Computed values

Pt in #139 / PET-OMat-S (machine-learned potential) / volume 15.8 Å³ per atom [experimental value: Pt (Fm-3m): volume 15.08 Å³/atom (diffraction)]
Al2NP in #31, at 3 GPa / PET-MAD-S 1.6 (machine-learned potential) / volume 14.3 Å³ per atom
AgInSn2 in #123 / PET-MAD-S 1.6 (machine-learned potential) / formation energy 0.11 eV per atom
AgCu5 in #123 / r²SCAN / formation energy 0.06 eV per atom
IrAg2CuAl4 in #156, +1.6% uniaxial strain along [11-20] / PBEsol (remark: without LO-TO splitting) / highest zone-center phonon frequency 375 cm⁻¹
Sn2PbGe3Te6 in #1 / LDA (remark: doubtful: it includes the strain energy of another functional's geometry) / formation energy -0.17 eV per atom
NbV2C2 in #166 / HSE06 / density of states within about 0.2 eV of the Fermi level 0.360 states/eV per atom / shear modulus (Hill average) 147.6 GPa / Young's modulus (Hill average) 373.5 GPa / elastic constant C11 518.8 GPa / elastic constant C12 125.5 GPa / elastic constant C13 155.7 GPa
Zn4InGaO7 in #194, +2.4% biaxial strain in the (0001) plane, other dimensions held / PBEsol / lowest optical phonon at the zone centre (negative if imaginary) 26.99 cm⁻¹
SrCu2O4 in #53, on the lattice of CaCu2O4 / DD-r2SCANH / calculated smallest direct gap 2.608 eV
ordered Cd0.4Zn0.6S0.6Te0.4 in #160 / Stillinger-Weber (force field) / elastic constant C44 27.19 GPa / Poisson's ratio (Hill average) 0.319 / longitudinal speed of sound in a polycrystal 4.927 km/s / transverse speed of sound in a polycrystal 2.540 km/s / elastic Debye temperature 289.6 K
CoIr3Ge4 in #6 / r²SCAN / density of states within about 0.4 eV of the Fermi level 0.566 states/eV per atom / highest zone-centre vibration of the computed cell 275.6 cm⁻¹ / energy of mixing from CoGe and IrGe in the Pnma structure 6.001 meV/atom
IrSnTe4 in #12, +4.5% uniaxial strain along [001], other dimensions held / PET-OMAD-S (machine-learned potential) / lowest optical phonon at the zone centre (negative if imaginary) 53.52 cm⁻¹
MgHfCu2 in #123 / LDA / calculated band gap 0.00 eV
RbKAgRhH6 in #156 / r²SCAN (remark: without LO-TO splitting) / highest zone-center phonon frequency 1835 cm⁻¹
ordered Ta3ZnGa0.5Al1.5 in #5 / HSE06 / calculated band gap 0.00 eV
Au2InBS4 in #82 / PET-OMat-S (machine-learned potential) (remark: without LO-TO splitting) / highest zone-center phonon frequency 576 cm⁻¹